DFT results

Formula & Space group & Case & lab value & Functional & Remark & Result \\
\hline
orthorhombic YAlO$_3$ & Imma & (001)-plane biaxial strain: +2% & - & DFT (PBEsol) & - & average electron effective mass 0.80 mₑ \\
MgSn7O8 & I4mm & +5.4% shear strain between [100] and [001] & - & DFT (LDA) & doubtful: the gap is so narrow that the bands may be crossed or inverted & computed minimum direct band gap 1.102 eV \\
monoclinic GaAl$_2$InO$_6$ & Cm & - & - & HSE06@PBE & - & computed bandgap energy 3.86 eV \\
Au1 Cd2 Cu1 Pb2 & F222, No. 22 & ε_[001] = -1.5%, uniaxial & - & PET-OMAD-S (machine-learned potential) & - & E(ε) − E(0) 0.623 meV per atom; σ (uniaxial, tension positive) -0.608 GPa \\
orthorhombic Hf$_2$TiNbN$_4$ & Pmmm & under biaxial strain of +2% in the (100) plane, other dimensions fixed & - & DFT (PBEsol) & - & density of states N(E) averaged over approximately E$_F$ ± 0.2 eV 0.408 states/eV per atom; E(ε) − E(0) 17.28 meV per atom; ⟨σ$_∥$⟩ (tension positive) 12.79 GPa \\
CsCl-type CoSi & Pm-3m & - & CoSi (P213): highest zone-centre phonon 420 cm⁻¹ (single crystal, infrared reflectivity) & DFT (PBEsol) & without LO-TO splitting & highest-frequency Γ mode without LO–TO splitting 282 1/cm \\
cubic ordered Mg$_{0.25}$Zn$_{0.75}$S & P-43m & (111)-plane biaxial strain: -0.5% & - & PET-MAD-S 1.6 (machine-learned potential) & - & cell volume per atom 20.2 Å³/atom \\
As2Se3 & - & sheet & - & HSE06+D3(BJ) & - & computed minimum direct band gap 1.345 eV \\
tetragonal Zr$_3$SiO$_8$ & P4/mmm & - & - & DFT (LDA) & - & hole conductivity effective mass (directional harmonic mean) 1.093 mₑ \\
trigonal WTiN$_2$ & P3m1 & - & - & DFT (PBE) & - & theoretical density 10.73 g/cc; mean nearest-neighbour distance 2.146 Å; unit-cell parameter a 2.872 Å; lattice constant c 11.25 Å; mean distance d$_{avg}$ of the 6 nearest atoms from the Ti site 2.166 Å \\
orthorhombic Na$_2$ZnSi$_2$O$_6$ & Fdd2 & under uniaxial strain of +0.75% in the [010] direction & - & DFT (PBE) & - & E(ε) − E(0) 0.142 meV per atom; σ (uniaxial, tension positive) 0.558 GPa \\
O3-NaCoO$_2$ & - & under 15 GPa pressure & - & revPBE & doubtful & average electron effective mass 1.18 mₑ \\
Li2VF6 & P42/mnm & - & - & PBE+U & - & cell volume per atom 11.0 Å³/atom \\
monoclinic MgCdZn$_2$O$_4$ & C2 & Amm2-type ordering & - & MACE-MPA-0 (machine-learned potential) & - & cell volume per atom 14.1 Å³/atom \\
ScFeCl$_6$ & - & two-dimensional (2D) nanosheet, biaxially strained in plane by -1% & - & DFT (PBE) & - & electron affinity χ 6.49 eV \\
trigonal Mg$_6$S$_5$Se & P3m1 & - & - & DFT (PBEsol) & - & low-frequency dielectric constant 6.8 \\
GaS & - & two-dimensional (2D) nanosheet & - & DFT (PBEsol) & - & average two-dimensional elastic modulus E$_{2D}$ 81.64 N/m \\
tetragonal Mg$_2$AgSn$_2$ & I4$_1$/amd & - & - & DFT (PBEsol) & - & theoretical density 5.672 g/cc; mean nearest-neighbour distance 2.812 Å; unit-cell parameter a 4.691 Å; lattice constant c 20.96 Å; mean distance d$_{avg}$ of the 12 nearest atoms from the Mg site 3.209 Å \\
hexagonal BaSrMn$_2$O$_6$ & P-6m2 & under uniaxial strain of -1.2% in the [1-100] direction & - & DFT (r2SCAN) & not the ground state & cell volume per atom 13.1 Å³/atom \\
trigonal K$_2$Sr$_2$Si$_2$O$_7$ & P-3 & - & - & SevenNet-0 (machine-learned potential) & without LO-TO splitting & highest-frequency Γ mode without LO–TO splitting 975 1/cm \\
W2HfS3Se3 & - & sheet & - & HSE03 & doubtful & electron affinity χ 5.25 eV \\
hexagonal NbTi$_3$O$_8$ & P6$_3$mc & - & - & SevenNet-l3i5 (machine-learned potential) & - & ΔH$_f$ -2.81 eV/atom \\
Ga7Te10 & R32 & -2% biaxial strain in the (0001) plane & unstrained Ga7Te10 (R32): volume 31.10 Å³/atom (diffraction) & PET-MAD-S 1.6 (machine-learned potential) & - & cell volume per atom 31.3 Å³/atom \\
zinc-blende AlP & - & - & smallest direct gap 3.62 eV (zincblende, 300 K, excitonic gap, photoluminescence) & PBE+D3 & - & computed minimum direct band gap 3.264 eV \\
hexagonal SnTe & P6$_3$/mmc & optimized from the NiAs prototype & SnTe (Fm-3m): shear modulus 19.7 GPa (ultrasonic pulse echo), Young's modulus 51.2 GPa (ultrasonic pulse echo), Poisson's ratio 0.267 (isotropic average of measured elastic constants), longitudinal speed of sound 3005 m/s, or 3.005 km/s, transverse speed of sound 1838 m/s & PET-OMAD-S (machine-learned potential) & - & Hill-averaged shear modulus G$_H$ 11.99 GPa; Hill Young's modulus E$_H$ 32.52 GPa; E − E$_{rocksalt}$ 60.74 meV per atom; VRH Poisson's ratio 0.356; v$_L$ (polycrystal) 2.882 km/s; polycrystalline transverse sound velocity 1.361 km/s \\
tetragonal ZrGeTe & P4/nmm & - & - & DFT (PBE) & - & Hill-averaged shear modulus G$_H$ 30.99 GPa; Hill Young's modulus E$_H$ 73.44 GPa; elastic stiffness constant C$_{11}$ 162.9 GPa; elastic stiffness constant C$_{12}$ 47.92 GPa; elastic stiffness constant C$_{13}$ 38.39 GPa; elastic stiffness constant C$_{33}$ 19.27 GPa \\
MgZnO2 & R3m & -0.8% biaxial strain in the (0001) plane & - & PET-MAD-S 1.6 (machine-learned potential) & - & cell volume per atom 11.7 Å³/atom \\
AgGaSSe & - & two-dimensional (2D) nanosheet, lattice fixed to that of InGaSSe & - & PET-OMat-S (machine-learned potential) & - & lowest zone-center optical phonon frequency (negative if imaginary) -30.74 1/cm \\
tetragonal HfZr$_2$SiO$_8$ & P-42m & under 7.5 GPa pressure & - & DFT (LDA) & - & computed bandgap energy 3.88 eV \\
orthorhombic CrSBr & Pmmn & under 6 GPa pressure & - & vdW-DF-cx & - & lowest zone-center optical phonon frequency (negative if imaginary) 77.27 1/cm \\
cubic Mo$_4$GaSe$_8$ & F-43m & - & - & HSE03 & - & highest spin moment of any atom 0.247 μ_B \\
rock-salt BaSe & - & - & - & DFT (PBE) & - & Hill-averaged shear modulus G$_H$ 21.44 GPa; Hill Young's modulus E$_H$ 53.60 GPa; elastic stiffness constant C$_{11}$ 80.40 GPa; elastic stiffness constant C$_{12}$ 13.37 GPa; elastic stiffness constant C$_{44}$ 15.77 GPa \\